Simulation summary

NaCl-type GaN was studied in DFT (PBEsol), where its Voigt–Reuss–Hill shear modulus equals 153.6 GPa, its Hill-averaged Young's modulus equals 377.4 GPa, its elastic stiffness c11 equals 355.2 GPa, its elastic stiffness c12 equals 170.1 GPa and its elastic stiffness c44 equals 215.7 GPa. In experiments on GaN (P63mc), the shear modulus is 123 GPa (isotropic average of measured elastic constants) and the Young's modulus is 323 GPa (single crystal, 298 K).